{"formula": "tetragonal AgAl3", "sg": "No. 139", "xc": "r2SCAN", "mean density of states in a window of roughly ±0.2 eV centred on EF [states/eV per atom]": 0.310, "Fermi-surface average of vF [10⁵ m/s]": 13.97}
{"formula": "hexagonal HfZr3N4", "sg": "No. 187", "xc": "PBEsol", "cell volume per atom [Å³ per atom]": 11.7}
{"formula": "anatase titanium(IV) oxide", "case": "+2% biaxial strain in the (001) plane", "measured": "unstrained TiO2 (anatase, I41/amd): electron mass 1 m_e (smallest effective mass, slightly oxygen-deficient)", "xc": "PBE", "average electron effective mass [m_e]": 0.60}
{"formula": "tetragonal HfF2", "sg": "No. 139", "xc": "PBEsol", "remark": "doubtful: the cell is unstable against strain in DFT", "c11 [GPa]": 285.3, "c12 [GPa]": 76.40, "c13 [GPa]": 83.24, "c33 [GPa]": 217.2, "c44 [GPa]": -215.2}
{"formula": "hcp Zn", "sg": "P63/mmc", "case": "at 20 GPa", "measured": "Zn (P63/mmc) at ambient pressure: volume 15.21 Å³/atom (diffraction)", "xc": "PBEsol", "cell volume per atom [Å³ per atom]": 12.0}
{"formula": "2H-stannic sulfide", "sg": "No. 164", "xc": "r2SCAN+rVV10", "average electron effective mass [m_e]": 0.42}
{"formula": "GeC", "sg": "R-3m", "case": "+1% uniaxial strain along [1-100]", "xc": "PBEsol", "hole effective mass (harmonic mean over directions) [m_e]": 0.302, "elastic strain energy [meV/atom]": 1.182, "uniaxial tensile stress (negative in compression) [GPa]": 3.559}
{"formula": "rhombohedral potassium lanthanum sulfide", "sg": "No. 166", "xc": "rVV10", "hole effective mass (harmonic mean over directions) [m_e]": 0.768}
{"formula": "cubic perovskite potassium metatantalate", "case": "at 10 GPa", "measured": "KTaO3 (Pm-3m) at ambient pressure: smallest direct gap 4.15 eV (295 K, spectroscopic ellipsometry)", "xc": "PBEsol", "calculated lowest direct bandgap [eV]": 2.767}
{"formula": "tetragonal Zr2TaC3", "sg": "No. 139", "xc": "PBEsol", "c33 [GPa]": 595.4, "c44 [GPa]": 179.2, "Poisson's ratio (Voigt–Reuss–Hill average)": 0.202, "longitudinal sound speed in the polycrystalline material [km s⁻¹]": 7.648, "transverse wave speed cT in a polycrystalline solid [km s⁻¹]": 4.674, "Debye temperature from elastic constants [K]": 669.8}
{"formula": "rhombohedral CdZnS2", "sg": "No. 160", "xc": "PBEsol on HSE06 bands + SOC", "isotropically averaged electron mobility μe at room temperature [cm2/V·s]": 406.4, "electron mobility in the ab plane at room temperature [cm2/V·s]": 394.2, "300 K electron mobility along the crystallographic c-axis [cm2/V·s]": 430.8, "p-type carrier mobility at room temperature (orientational average) [cm2/V·s]": 36.47, "in-plane (ab) hole mobility at room temperature [cm2/V·s]": 44.65, "hole mobility parallel to c at room temperature [cm2/V·s]": 20.12}
{"formula": "cubic gallium monophosphide", "case": "at 1 GPa", "measured": "GaP (F-43m) at ambient pressure: hole mass 0.6 m_e (single value)", "xc": "GLLB-SC", "hole effective mass (harmonic mean over directions) [m_e]": 0.245}